First-principles data

Experiment gives Mg0.25Zn0.75S (alloy, P63mc) a band gap of 3.95 eV (film, 300 K, optical transmission). According to mBJ, the point defect Sb_{S} in ordered Mg0.25Zn0.75S in #121 (1 of 16 replaced) (remark: doubtful) has a calculated maximum gap around the Fermi energy of 1.940 eV.
At the HSE06 level, Ga substituting for In in orthorhombic LaInO3 in Pnma (12.5% Ga) shows a calculated maximum gap around the Fermi energy of 4.414 eV and a calculated energy gap between occupied and unoccupied states of 4.414 eV.